## phosphorus pentachloride (P4/nmm)
r2SCAN+D3(BJ) results
volume: 26 Å³ per atom

## potassium hexafluorobromate (R-3m)
LDA results
volume: 15 Å³ per atom

## Fe2Rh8Zn2SnPb3 (I4/mmm), uniaxially strained by +0.8% along [001]
r²SCAN results
volume: 16 Å³ per atom

## hafnium silicate (Cmmm)
GGA-PBEsol results
volume: 10 Å³ per atom
experiment: HfSiO4 (I41/amd): volume 10.73 Å³/atom (diffraction)

## BiGaWO6 (P312)
SCAN+rVV10 results
volume: 13 Å³ per atom

## sillimanite (Al2SiO5) (Pnma)
rigid-ion Morse (force field) results
volume: 10 Å³ per atom
experiment: volume 10.38 Å³/atom (298 K, diffraction)

## Ni4CuAgIn6 (P2/m), uniaxially strained by +0.8% along [100]
r²SCAN results
volume: 18 Å³ per atom

## Y3Ni2Au3 (P-62m)
r²SCAN results
volume: 20 Å³ per atom

## VWZn (P3m1), (11-20) biaxial strain, ε = +1%
GGA-PBEsol results
volume: 14 Å³ per atom

## Nb8Ti (I4/mmm), -3.6% biaxial strain in the (100) plane
r²SCAN results
volume: 17 Å³ per atom

## C7H4BrNO (P21), at 4 GPa
HSE06+D3 results
volume: 10 Å³ per atom
experiment: C7H4BrNO (P21) at ambient pressure: volume 11.71 Å³/atom (100 K, diffraction)

## beta-Li3PO4 (Pmn21)
PET-OMat-S (machine-learned potential) results
volume: 10 Å³ per atom
experiment: volume 9.72 Å³/atom (diffraction)

## CoFe2Zn (P4mm)
GGA-PBEsol results
volume: 11 Å³ per atom

## Ag3Cu7 (C2/m)
PET-MAD-S 1.6 (machine-learned potential) results
volume: 13 Å³ per atom

## ordered Sr2.5Ca0.5Cd2 (P4/mmm), (001) biaxial strain, ε = -1%
r²SCAN results
volume: 36 Å³ per atom

## BeAg2GeSe4 (Aem2)
r²SCAN results
volume: 23 Å³ per atom